Crystal & Space group & Case & Method & Remark & Mean atomic volume [Å^3/atom] & measured \\
\hline
ZrSiNbN₃ & P3m1 & - & MACE-MPA-0 (machine-learned potential) & - & 10.5 & - \\
Pb₄O₂F₂IBr & Cmm2 & - & DFT (r2SCAN) & - & 23.2 & - \\
Ti₂WRu & Fm-3m & - & MS-B86bl & - & 15.1 & - \\
CdMg4S2Se3 & R3m & - & r2SCAN+rVV10 & - & 25.1 & - \\
Mg₄Pt₃AuGa₂ & C2 & under biaxial strain of +2% in the (001) plane & DFT (r2SCAN) & - & 18.1 & - \\
V₅Cu & Cmmm & - & r2SCAN+SOC & - & 13.0 & - \\
B4PAsSb2 & Amm2 & -0.75% biaxial strain in the (010) plane & DFT (r2SCAN) & - & 15.1 & - \\
Sc₂SiSe & R-3m & - & r2SCAN-L & - & 20.5 & - \\
Pt₆In₂N & Fm-3m & - & r2SCAN+SOC & - & 15.6 & - \\
hawleyite (cadmium(II) sulfide) & - & - & DFT (LDA) & - & 24.4 & volume = 24.81 Å³/atom (diffraction) \\
RhPtAl₂ & P4/mmm & - & optPBE-vdW & - & 14.2 & - \\
Y2Ge2O7 & C2/m & +1% biaxial strain in the (001) plane & DFT (PBEsol) & - & 14.1 & unstrained Y2Ge2O7 (P43212): volume = 13.01 Å³/atom (295 K, diffraction) \\
V₂CrFe & Fm-3m & - & DFT (LDA) & - & 11.2 & - \\
Hg3Zn5S5Se3 & P3m1 & - & r2SCAN+rVV10 & - & 22.6 & - \\
Ge₃La₂S₆ & R3m & - & r2SCAN+rVV10 & - & 24.6 & - \\
K₃Sc₃Se₂STe₃ & Cm & -0.8% axial strain in the [100] direction & DFT (r2SCAN) & - & 28.5 & - \\
La₂FeSn & R3m & - & PET-OMat-S (machine-learned potential) & not the ground state & 27.3 & - \\
YHOSe & P2₁/m & under biaxial strain of -3% in the (001) plane & MACE-MPA-0+D3(BJ) (machine-learned potential) & - & 16.0 & - \\
TiAg₂ & P6/mmm & - & hybrid DFT (HSE06) & - & 17.1 & - \\
CoRh₂Au & I-4m2 & - & DFT (PBEsol) & - & 13.7 & - \\
In3AlNAs3 & Cm & - & MACE-MPA-0 (machine-learned potential) & - & 23.9 & - \\
Zn₂SSe & P3m1 & - & MACE-MPA-0 (machine-learned potential) & - & 22.0 & - \\
B19 TiAu martensite & - & under biaxial strain of +1.5% in the (001) plane & hybrid DFT (HSE06) & - & 17.2 & unstrained TiAu (Pm-3m): volume = 17.23 Å³/atom (diffraction) \\
K₄CdAs₂ & R-3m & P = 2 GPa & PET-MAD-S 1.6 (machine-learned potential) & - & 34.7 & K4CdAs2 (R-3m) at ambient pressure: volume = 38.42 Å³/atom (diffraction) \\